[GGA-PBEsol] ordered Mg0.4Cd0.6O [R3m]: mean atomic volume = 14.5 Å³ per atom
[PBE+D3(BJ)] CdO [P42/mnm]: mean atomic volume = 17.5 Å³ per atom [experiment: CdO (Fm-3m): volume 12.95 Å³/atom (diffraction)]
[r²SCAN] C40 CrSi2 [P6222], +3% uniaxial strain along [0001]: elastic strain energy = 12.11 meV atom⁻¹, uniaxial normal stress (compression negative) = 10.80 GPa
[HSE] CdMnCl4, sheet, -1% uniaxial strain in its plane, at right angles to a shortest lattice vector: E_vac − E_CBM = 3.11 eV
[GGA-PBE] CoCuAl2 [P4/mmm], on the lattice of RhCuAl2: mean distance to the closest neighbouring atom = 2.567 angstrom, Co-site bond length averaged over the 8 nearest neighbours = 2.536 angstrom
[r²SCAN+rVV10] Ta2CrSi6 [C222]: DOS within ~0.2 eV of E_F = 0.367 states/eV per atom
[PET-OMat-S (machine-learned potential)] Mn2PBr [P3m1] (remark: not the ground state; doubtful: it relaxed to a cell whose proportions differ from the given one's by over 8%): stiffness matrix element C11 = 21.08 GPa, stiffness matrix element C12 = 13.61 GPa, stiffness matrix element C13 = 12.90 GPa, stiffness matrix element C33 = 46.75 GPa, stiffness matrix element C44 = -2.73 GPa
[GGA-PBE] Mg2ZnS3 [Immm]: enthalpy of formation = -1.11 eV per atom
[GGA-PBE] orthorhombic ZnGeN2 [Pna21]: electron effective mass m* = 0.17 mₑ
[r²SCAN] In8N7As [Cm]: enthalpy of formation = -0.03 eV per atom
[GGA-PBEsol] Ti2ZrNbGe2Si6 [C222], -1.6% biaxial strain in the (010) plane: cell length a = 4.820 angstrom, cell parameter along the b axis = 8.755 angstrom, lattice parameter c = 8.292 angstrom, ρ_calc = 5.635 g/cc, mean distance to the closest neighbouring atom = 2.581 angstrom, d_min(Nb–first shell) = 2.602 angstrom
[GGA-PBE] TaVC2 [P4/mmm]: DOS within ~0.2 eV of E_F = 0.510 states/eV per atom, ⟨v_F⟩ = 5.165 10⁵ m/s
[GGA-PBE] CuInTe2 [P3m1]: enthalpy of formation = -0.23 eV per atom [experiment: CuInTe2 (I-42d): formation enthalpy -107.1 kJ/mol]
[GGA-PBEsol] In2AlP2Sb [P3m1]: ρ_calc = 4.617 g/cc, mean distance to the closest neighbouring atom = 2.507 angstrom, cell length a = 4.198 angstrom, lattice parameter c = 10.38 angstrom, P-site bond length averaged over the 4 nearest neighbours = 2.512 angstrom
[GGA-PBE] ordered GeSe0.25S0.75 [Pm-3m]: calculated band gap = 0.00 eV
[SevenNet-0 (machine-learned potential)] CaGeS2 [R-3m]: mean atomic volume = 21.8 Å³ per atom